Computed values

With DFT-r2SCAN, we obtain for a (0001)-oriented surface of Zr2VRe3 (space group P63/mmc) a work function of 2.73 eV.
With DFT-r2SCAN, we obtain for a (20-21)-oriented surface of FeGa (space group P6/mmm) a work function of 4.28 eV.
With r2SCAN+rVV10, we obtain for Sn4TeS3 (space group Pmn21) a calculated band gap of 0.57 eV.
Calculations on a (110)-oriented surface of In7AlP8 (space group F-43m) with band alignment in G0W0 (on r2SCAN's bands) yield an ionisation energy by G0W0 of 6.09 eV, an electron affinity by G0W0 of 4.34 eV, a margin for making hydrogen at pH 7 by G0W0 of -0.31 eV, a margin for making oxygen at pH 7 by G0W0 of 0.83 eV and a limiting margin for splitting neutral water by G0W0 at the most stable face of -0.31 eV.
With DFT-HSE06, we obtain for YBi2O4Cl (space group P4/mmm) a calculated least direct gap of 2.79 eV and a calculated band gap with spin-orbit coupling of 2.20 eV. In experiments on it, the band gap is 2.5 eV (powder, diffuse reflectance).
Calculations on MnNb3Se8 (space group P-6m2) with r2SCAN+rVV10 yield a net magnetic moment of 0.22 μB/atom.
With DFT-HSE06, we obtain for tetragonal silver indium disulfide a calculated least direct gap of 1.48 eV. Experimentally, it has a band gap of 1.87 eV (chalcopyrite, direct).
With DFT-r2SCAN, we obtain for TiNb3Ni12 (space group Pmm2) a net magnetic moment of 0.00 μB/atom.
With DFT-r2SCAN, we obtain for a neutral O vacancy defect in SrLaMgRuO6 (space group Pc) (O-rich conditions) a formation energy of 4.18 eV.
Calculations on a (21-30)-oriented surface of Y4GeN3 (space group P63/mmc) with DFT-r2SCAN (remark: on (21−30), with the saddle 0.18 eV below the gas) yield a barrier to splitting gaseous H2 in r2SCAN of 0 eV.
Calculations on Cu2BeGeS4 (space group I-42m) with DFT-r2SCAN yield a density of 4.08 g/cm³, an energy above competing phases of 26 meV/atom and a cohesive energy of 4.00 eV/atom.
Calculations on LiRh2Bi (space group Fm-3m) with DFT-r2SCAN yield a formation energy of -0.29 eV/atom.
Calculations on Pb5Bi4 (space group C2/m) with r2SCAN+rVV10 yield a volume of 31.2 Å³/atom.
Calculations on interstitial Li in Be2Sn2AsP3 (space group C2) with a hydrogen-like model (on r2SCAN's band mass) (remark: a hydrogen-like estimate) yield a defect's donor level, below the conduction-band bottom of 0.03 eV and a defect's deepest level, from the nearer band edge of 0.03 eV.
With DFT-r2SCAN, we obtain for ZrZnAl2 (space group P4/mmm) a volume of 16.7 Å³/atom.
With r2SCAN+rVV10, we obtain for Th3Sn2N2 (space group C2/m) a volume of 24.7 Å³/atom.
With DFT-r2SCAN, we obtain for Hf5NbC6 (space group C2/m) a net magnetic moment of 0.00 μB/atom.
With DFT-r2SCAN, we obtain for V2Mn3Ga (space group Cmmm) a shear modulus of 77 GPa and a Young's modulus of 181 GPa.
Calculations on a (10-10)-oriented surface of CoNiAs2 (space group P-3m1) with the study of adsorption in BEEF-vdW (on RPBE's structures) yield a spread of the adsorption energy of H over BEEF-vdW's ensemble of 0.12 eV, a spread of the adsorption energy of O over BEEF-vdW's ensemble of 0.33 eV and a spread of the adsorption energy of H less that of O over BEEF-vdW's ensemble of 0.28 eV.
With r2SCAN+rVV10, we obtain for the (11-1) surface of Sn15CH64 (space group P1) a surface energy of 0.09 J/m2.
Calculations on BiSe2 (space group C2/m) with r2SCAN+D4 yield a formation energy of -0.35 eV/atom.
With DFT-r2SCAN, we obtain for Y4GaTe3 (space group Cmmm) a net magnetic moment of 0.00 μB/atom.
With the study of adsorption in HSE06 (starting from r2SCAN's structures), we obtain for a (100)-oriented surface of K2CuP (space group Cmcm) (remark: at this coverage) an adsorption energy of H by HSE06 of 0.14 eV.
Calculations on MnRhBi3 (space group Cmmm) with DFT-r2SCAN yield a net magnetic moment of 0.00 μB/atom.
With r2SCAN+U, we obtain for Cu2Ge3O8 (space group C2/m) a largest atomic moment of 0.73 μB, a magnetisation of 0.00 T and a lead of parallel spins over the best other order of -3 meV per magnetic atom.
With DFT-r2SCAN, we obtain for a (331)-oriented surface of Ni2InO4 (space group Fd-3m) a surface energy of 1.40 J/m2.
With DFT-r2SCAN, we obtain for Ti5Sn2C3 (space group R-3m) an elongation of the equilibrium shape of 1.22, a flatness of the equilibrium shape of 1, a share of the equilibrium shape on its main form of face of 42 %, a mean surface energy of the equilibrium shape of 1.826 J/m², a formation energy of a 5 nm particle of -0.647 eV per atom and a sphericity of the equilibrium shape of 0.91.
With DFT-HSE06, we obtain for spinel cadmium gallium oxide a formation energy of -1.72 eV/atom. Experiment gives it a formation enthalpy of -324.1 kcal/mol (298 K).
Calculations on BaPdIn6 (space group P4/mmm) with DFT-r2SCAN yield a shear modulus of 24 GPa and a Young's modulus of 63 GPa.
Calculations on K3AlTe3 (space group P21/c) with DD-r2SCANH with spin-orbit coupling yield a calculated band gap of 3.81 eV.
Calculations on a (100)-oriented surface of BaSr(O2)2 (space group C2/m) with G0W0@r2SCAN, with the vacuum from r2SCAN yield an electron affinity by G0W0 at the most stable face of 0.38 eV and an ionisation energy by G0W0 at the most stable face of 6.15 eV.
With DFT-PBEsol, we obtain for chalcopyrite cadmium silicon diarsenide (space group I-42d) a volume of 23.6 Å³/atom.